Computed values

crystal & space group & case & theory & remark & result & experiment \\
\hline
ZrSn2 & Fddd & - & r²SCAN & - & ρ 7.98 g/cm³; decomposition energy (negative if stable) -45 meV atom⁻¹; cohesive energy per atom 4.51 eV atom⁻¹; N(E_F) 0.34 per eV per atom & - \\
LiNiSn & P63/mmc & (0001) surface & PET-MAD, on structures that it relaxed and DFT didn't & on (0001), next to Ni & H2 dissociation barrier starting from the gas-phase molecule, with energies and relaxed structures from a machine-learned interatomic potential 0.21 eV; dissociative adsorption energy of H2 with fragments on neighboring sites, relaxed and evaluated with a machine-learned potential -0.06 eV & - \\
ordered InAs0.75P0.25 & No. 215 & - & the study of doping limits (r2SCAN, against HSE06's band edges) & - & E_F − E_V at the p-type doping limit -0.52 eV; n-type doping limit below the conduction band minimum -1.23 eV & - \\
Ho5Th3Os2Al2 & F-43m & - & r²SCAN & - & bulk modulus K 75 GPa & - \\
Ba3PtZrSe4S2 & No. 9 & substitutional K impurity at the Ba site & r2SCAN, against HSE06's band edges & - & donor ionization energy 2.02 eV; acceptor ionisation energy (E_A − E_V) 0.37 eV; ionisation energy of the defect's deepest level with respect to the closer band edge 0.37 eV; acceptor-related emission peak energy 1.52 eV; defect capture barrier E_b (classical) 1.58 eV & - \\
intermetallic BaUPt2 & No. 59 & - & r²SCAN & - & bulk modulus K 45 GPa & - \\
cobalt gallium antimonide Co5GaSb2 & No. 186 & - & r²SCAN & - & formation energy from the elements 0.11 eV atom⁻¹ & - \\
scandium magnesium carbide Sc2MgC & No. 166 & - & r²SCAN & - & bulk modulus K 62 GPa & - \\
B2 NiSi & - & - & r²SCAN & - & formation energy from the elements -0.23 eV atom⁻¹ & NiSi (Pnma): formation enthalpy -20.6 kcal/mol (298 K) \\
α-InCl & No. 198 & (100)-oriented surface & r2SCAN+rVV10 & perhaps lowered by a distortion & surface energy σ 0.24 J/m² & - \\
intermetallic Y5AgZnBi & No. 69 & neutral Bi vacancy, Bi-rich & r²SCAN & - & defect formation enthalpy ΔH_f 3.89 eV & - \\
bismuth aluminum oxide BiAlO3 & No. 87 & - & r2SCAN+rVV10 & - & shear modulus μ 64 GPa; E-modulus 156 GPa & - \\
hafnium tin oxide HfSn3O8 & No. 51 & - & r²SCAN & - & ρ 7.51 g/cm³; decomposition energy (negative if stable) 12 meV atom⁻¹; cohesive energy per atom 5.58 eV atom⁻¹ & - \\
scandium zirconium lead carbide Sc2Zr4Pb2C5 & No. 164 & (0001)-oriented surface & r²SCAN & - & surface energy σ 0.35 J/m² & - \\
KBiWMoO8 & No. 5 & - & r2SCAN+rVV10 & - & formation energy from the elements -2.13 eV atom⁻¹ & - \\
NiGa15AlSn7O40 & P1 & - & r2SCANh & - & total magnetic moment per atom 0.00 μB per atom & - \\
yttrium zirconium nitride Y5Zr16N24 & No. 164 & - & r²SCAN & - & Wulff-averaged surface energy 1.10 J/m²; percentage of total facet area from the dominant form in the equilibrium morphology 39 %; ECS flatness 2.24; elongation of the equilibrium morphology 1; Wadell sphericity of the Wulff polyhedron 0.78; E_form (5 nm NP) -1.694 eV atom⁻¹ & - \\
Zn16PbSn8Si7P32 & No. 81 & - & r2SCANh & - & total magnetic moment per atom 0.00 μB per atom & - \\
iron aluminum silicide Fe3Al2Si3 & No. 2 & - & r²SCAN & - & ρ 5.31 g/cm³; decomposition energy (negative if stable) -14 meV atom⁻¹; cohesive energy per atom 4.69 eV atom⁻¹ & - \\
sodium gadolinium osmium silicide NaGdOs3Si3 & No. 129 & - & r²SCAN & - & volume 17.6 Å³/atom & - \\
2H-MoTe2 & No. 194 & neutral Mo vacancy, Mo-rich & r2SCAN+rVV10 & - & defect formation enthalpy ΔH_f 3.92 eV & - \\
CuSiO3 & No. 189 & - & r2SCAN+U+rVV10 & - & volume 12.7 Å³/atom & CuSiO3 (R-3): volume 15.50 Å³/atom (diffraction) \\
lutetium scandium aluminum oxide Lu5ScAl6O18 & No. 26 & H interstitial defect & r²SCAN & - & H binding energy (one added atom) -3.42 eV; excess volume of the cell with one added H atom over the pristine cell 5.2 Å3; net spin moment change of the simulation cell after inserting one hydrogen atom 1 Bohr magnetons & - \\
intermetallic NaLi2Ti4Ga5 & No. 129 & - & r2SCAN+rVV10 & - & bulk modulus K 32 GPa & - \\
MgSiTeO6 & No. 149 & - & the RPA on the rivals' mixture (on r2SCAN's orbitals) & - & ΔE_RPA relative to the competing phase mixture 44 meV atom⁻¹ & - \\
(VO)2(SeO3)3 & No. 14 & - & r²SCAN & - & bulk modulus K 38 GPa & - \\
Na2O2 & Cmce & - & GGA-PBEsol & - & volume 12.9 Å³/atom & Na2O2 (P-62m): volume 12.48 Å³/atom (diffraction) \\
Cs3BiO & Cm & interstitial H & the study of a defect (r2SCAN+rVV10, against HSE06's band edges) & - & defect formation energy E_f (E_F at midgap, most favorable chemical potentials) 0.87 eV & - \\
intermetallic Sr3Nb4Zn10 & No. 187 & - & r2SCAN+rVV10 & the magnetic order is undecided & largest site-resolved magnetic moment 0.21 Bohr magnetons; spontaneous magnetization 0.01 T; abs(P(E_F)) 5 %; min(E_non-FM) − E_FM 1 meV per magnetic atom & - \\
ordered Mg0.5Zn0.5Te & No. 122 & (110)-oriented surface & r2SCAN+rVV10 & - & surface energy σ 0.45 J/m² & - \\
CuHgSBr & No. 11 & - & HSE & - & total magnetic moment per atom 0.00 μB per atom & - \\
tantalum iridium silicide Ta2Ir8Si & No. 123 & (001)-oriented surface & r²SCAN & - & electron work function 5.09 eV & - \\